BaCaCuZn4Ge3 (space group Pmm2), 1 + 1 superlattice by LDA => ΔE_f -0.3 eV atom⁻¹
Ni2Pd3Au (space group Cmmm) by r2SCAN (remark: doubtful: it includes the strain energy of another functional's geometry) => ΔE_f 0.0 eV atom⁻¹
Ba2HgSn (space group P4/mmm) by MS-PBEl (remark: doubtful: it includes the strain energy of another functional's geometry) => ΔE_f -0.6 eV atom⁻¹
D022 niobium trialuminide by r2SCAN => ΔE_f -0.5 eV atom⁻¹
silver aluminium sulfide (AgAlS2) (space group P3m1) by HSE06 => ΔE_f -0.8 eV atom⁻¹
ScFeSiSe (space group C2/m), 2 + 2 superlattice by PBEsol => ΔE_f -0.7 eV atom⁻¹
HfTiNb4 (space group C2/m), 2 + 2 superlattice by r2SCAN => ΔE_f 0.1 eV atom⁻¹
Ta3Ti3Ge2 (space group R32), 1 + 1 superlattice by PBEsol => ΔE_f -0.3 eV atom⁻¹
Hf2Zr2C3S (space group Cmmm), 1 + 1 superlattice by mBEEF (remark: doubtful: it includes the strain energy of another functional's geometry) => ΔE_f -1.1 eV atom⁻¹
CrRu2Ga2 (space group I4/mmm) by HSE06 (remark: doubtful: it includes the strain energy of another functional's geometry) => ΔE_f -0.2 eV atom⁻¹
BeCu2SiS4 (space group Amm2) by r2SCAN => ΔE_f -0.7 eV atom⁻¹
Fe3CoPdPt (space group P2/m), 2 + 2 superlattice by vdW-DF2 (remark: doubtful: it includes the strain energy of another functional's geometry) => ΔE_f 0.1 eV atom⁻¹
lautite (CuAsS) (space group Pnma) by MS2 (remark: doubtful: it includes the strain energy of another functional's geometry) => ΔE_f -0.1 eV atom⁻¹; vs measured: formation enthalpy -64.3 kJ/mol (at 298 K, by electromotive force measurements)
Ga4Se3STe2 (space group Cm) by MS2 (remark: doubtful: it includes the strain energy of another functional's geometry) => ΔE_f -0.5 eV atom⁻¹
FePdNi4 (space group P-3m1), 1 + 1 superlattice by AM05 (remark: doubtful: it includes the strain energy of another functional's geometry) => ΔE_f 0.1 eV atom⁻¹
Fe3CuSb4Te4 (space group Pm) by PBEsol (remark: not the ground state) => ΔE_f 0.2 eV atom⁻¹
AgCuCdSnS4 (space group I-4) by r2SCAN => ΔE_f -0.5 eV atom⁻¹
Cs3RbSn4Bi2Sb2 (space group Pm), 2 + 2 superlattice by MACE-MPA-0 (machine-learned potential) => ΔE_f -0.3 eV atom⁻¹
Hf2Ni8AgHg (space group P-4m2), 1 + 1 superlattice by PBEsol => ΔE_f -0.4 eV atom⁻¹
Mg2CoRhGa3 (space group Cm), 1 + 1 superlattice by PET-OMat-S (machine-learned potential) => ΔE_f -0.4 eV atom⁻¹
Co3Ni (space group C2/m) by PBEsol => ΔE_f 0.0 eV atom⁻¹
Heusler Fe2TiSi by SCAN+rVV10 (remark: doubtful: it includes the strain energy of another functional's geometry) => ΔE_f -0.7 eV atom⁻¹
RhAuCd2In2 (space group P4/mmm), 4 + 4 superlattice by PBEsol => ΔE_f -0.2 eV atom⁻¹
Sc4RuCuAgGa (space group R3m), 1 + 1 superlattice by r2SCAN => ΔE_f -0.5 eV atom⁻¹
VPdPt4 (space group C2/m) by HSE06 => ΔE_f -0.3 eV atom⁻¹
HfTaSi (space group Pnma) by SG4 => ΔE_f -0.8 eV atom⁻¹
Ba2ZrPbO6 (space group C2/m) by PBEsol => ΔE_f -2.6 eV atom⁻¹
ZrTiTa2V4Ge4 (space group Pmm2), 1 + 1 superlattice by RPA@r2SCAN => ΔE_f -0.6 eV atom⁻¹
ZrTaV2Ge2 (space group P4mm) by HSE06 (remark: doubtful: it includes the strain energy of another functional's geometry) => ΔE_f -0.7 eV atom⁻¹
SrMg2Cu (space group Cmcm) by PBEsol => ΔE_f -0.1 eV atom⁻¹
Hf2CoSb (space group P2_1/m) by r2SCAN => ΔE_f -0.5 eV atom⁻¹
TaNbN2 (space group Pmma), 1 + 1 superlattice by PBEsol => ΔE_f -1.3 eV atom⁻¹